Simulation summary

Formula  Symmetry  Case  Functional  Calculated bandgap energy [eV]  observed
Tl3Cs2Cl5  C2/m, No. 12  (100)-oriented surface, 6.7-Å-thick slab  DFT (LDA)  3.1  -
Ni2Co5Ru3  Cm, No. 8  -  DFT-r2SCAN  0.0  -
Pb3Sn3S2Se4  P-3m1  (10-10) surface, 7.3 Å film  DFT-r2SCAN  0.9  -
Ca5PdAg4  P4/mmm  -  optB88-vdW  0.0  -
GaIrV  -  film with its surfaces parallel to the (10-10) planes, film thickness ~12 Å, plane indexed on the ordered lattice, In replacing the outermost Ga atoms  DFT-PBEsol  0.0  -
SnPbS2  -  film with its surfaces parallel to the (10-10) planes, ~8 Å thick ({211} of the parent cubic lattice), outermost Pb replaced by Zn  N12-SX  1.0  -
PtNi3Co2Si6  Pm, No. 6  -  DFT-HSE06  0.0  -
Y2N  I4_1/amd, No. 141  -  optPBE-vdW  0.0  -
Cu4CaSb2  P4_2/mnm, No. 136  -  MS0  0.0  -
Ga2Te5  I4/m  -  DFT-HSE06  1.6  Ga2Te5 (I4/m): smallest direct gap = 1.36 eV (film, optical absorption corrected for scattering)
CdZn2O3  Cmc2_1, No. 36  (110)-oriented surface, 10.1-Å-thick slab  DFT-r2SCAN  1.1  -
GaAg2Ca  R-3m, No. 166  (10-10)-oriented surface, 5.2-Å-thick slab  HISS  0.0  -